MACE-MPA-0 (machine-learned potential) run on MoHfN2 [#187], (11-20) face, 7.3 Å thick film finished: surface energy = 1.50 J/m²
GGA-PBEsol run on MoGeSi [#65], (010) face, 12.1 Å thick film finished: density of states within about 0.2 eV of the Fermi level = 0.410 states/eV per atom
GGA-PBE run on TaInP2Br2, isolated sheet finished: ionization potential = 5.79 eV
PBE+D3(BJ) run on BiSbTe3 [C2/m] finished: lattice constant a = 7.498 Å, lattice constant b = 4.326 Å, lattice constant c = 20.21 Å, density = 7.285 g/cm³, mean distance to the nearest neighbour = 3.066 Å, mean distance from Te to its 3 nearest neighbours = 3.090 Å
PBE+D3(BJ) run on In5GaTe3Se3 [Cm], sheet, 2 layers (remark: doubtful) finished: ionization potential = 5.22 eV
GGA-PBEsol run on niobium disilicide, slab cut parallel to the (0001) plane, thickness of about 9 Å, with substitution of the outermost Nb by Mo finished: work function = 4.45 eV
MACE-MPA-0 (machine-learned potential) run on CdZnMgO3 [#8] finished: bulk modulus = 104 GPa
RPBE run on IrVO4 [#65], (100) face, 9.4 Å thick film (remark: doubtful: it includes the strain energy of another functional's geometry) finished: surface energy = 0.83 J/m²
GGA-PBE run on Ba4In2S5Te2 [P4/mbm], (100) surface, 4.2 Å film finished: ionization potential = 4.56 eV
GGA-PBEsol run on CuPt-ordered InSb0.5As0.5 finished: volume = 31.4 Å³ per atom
HSE run on GaN [Cmc21], under -1.2% of biaxial strain in the (11-20) plane finished: theoretical widest gap near the Fermi level = 3.344 eV, theoretical gap between filled and empty levels = 3.344 eV [observed: unstrained GaN (P63mc): band gap 3.36 eV (300 K, direct)]
GGA-PBE run on GeSi5 [#10], point defect As(Ge), 1 out of 4 finished: theoretical widest gap near the Fermi level = 0.325 eV, theoretical gap between filled and empty levels = 0.000 eV
PET-OMat-S (machine-learned potential) run on PdHfSi [#62], (001) face, 3.8 Å thick film finished: surface energy = 2.00 J/m²
MS2 run on Ge3Si2C [#8], point defect V(Si)^0 (next to 1 C), supercell size: 36 atoms finished: density of states within about 0.4 eV of the Fermi level = 0.186 states/eV per atom
GGA-PBEsol run on nickel monoaluminide, slab cut parallel to the (11-20) plane, parent-cubic {110} orientation, thickness of about 8 Å, with replacement of the outermost aluminum by indium finished: density of states within about 0.2 eV of the Fermi level = 0.677 states/eV per atom
mBJ run on Zr2HfSiO8 [#82], point defect O(i)^0, supercell size: 24 atoms finished: theoretical widest gap near the Fermi level = 5.186 eV, theoretical gap between filled and empty levels = 5.186 eV
GGA-PBE run on ordered In0.5Ga0.5AlSe3 [#146] finished: density = 5.199 g/cm³, mean distance to the nearest neighbour = 2.579 Å, lattice constant a = 6.637 Å, lattice constant c = 17.89 Å, mean distance from Ga to its 6 nearest neighbours = 2.644 Å, mean distance from In to its 6 nearest neighbours = 2.775 Å
HSE06@PBE run on ZrHf2S6 [#12], isolated sheet, layer number N = 1 finished: theoretical band gap = 2.10 eV
GGA-PBE run on ZnCuSSe [#156], (11-20) face, 5.7 Å thick film finished: mean distance to the nearest neighbour = 2.288 Å, distance between the film's outermost nuclei = 4.093 Å, shortest distance between two atoms = 2.215 Å
PET-MAD-S 1.6+D3(BJ) (machine-learned potential) run on HfSnS3Se [P3m1], Cl substituting for Se, 1 in 4 finished: substitution energy = -0.96 eV
DFT-LDA run on AuCuAl2 [P21/m], (001) surface, 6.3 Å film (remark: doubtful: it includes the strain energy of another functional's geometry) finished: surface energy = 1.96 J/m²
GGA-PBE run on trititanium aluminide [#194], (0001) face, 11.5 Å thick film (remark: doubtful: it includes the strain energy of another functional's geometry) finished: surface energy = 2.01 J/m²
DFT-LDA run on CoMnP [#62] finished: density of states within about 0.4 eV of the Fermi level = 0.621 states/eV per atom, spin polarisation near the Fermi level = -12.79 %, largest spin moment on one atom = 2.515 μB
GGA-PBE run on TiFe6Ge6 [P6/mmm], Si substituting for Ge (site 1 of 3), 16.7% Si (remark: doubtful) finished: density of states within about 0.4 eV of the Fermi level = 0.910 states/eV per atom, spin polarisation near the Fermi level = -28.34 %, net spin moment of the cell = 9.088 μB, largest spin moment on one atom = 1.532 μB
PET-OMAD-S (machine-learned potential) run on GaBP2 [#156], (11-20) face, 5.2 Å thick film finished: surface energy = 0.81 J/m²
GGA-PBEsol run on β-diniobium nitride finished: lattice constant a = 5.259 Å, lattice constant c = 4.950 Å [observed: a = 5.267, c = 4.987 Å]
PET-OMat-S (machine-learned potential) run on ordered Ta0.5Nb0.5C [#12] finished: shear modulus (Hill average) = 168.9 GPa, Young's modulus (Hill average) = 426.8 GPa
MS2 run on Sb2Se2Te, point defect V(Sb)^0 in a sheet, supercell size: 35 atoms (remark: doubtful) finished: work function = 5.57 eV
DFT-LDA run on tetragonal sodium borohydride [#137], (001) face, 5.8 Å thick film (remark: doubtful: it includes the strain energy of another functional's geometry) finished: surface energy = 0.29 J/m²
HSE06@PBE run on baddeleyite (zirconia), (001) face, 7.8 Å thick film finished: ionization potential = 8.37 eV
GGA-PBE run on indium monotelluride [#140], (101) face, 8.1 Å thick film finished: theoretical smallest direct gap = 0.561 eV [observed: bulk InTe (I4/mcm): band gap 0.22 eV (polycrystal, optical absorption)]
EAM (force field) run on PdAu [R-3m], (11-20) surface, 7.1 Å film finished: surface energy = 1.43 J/m²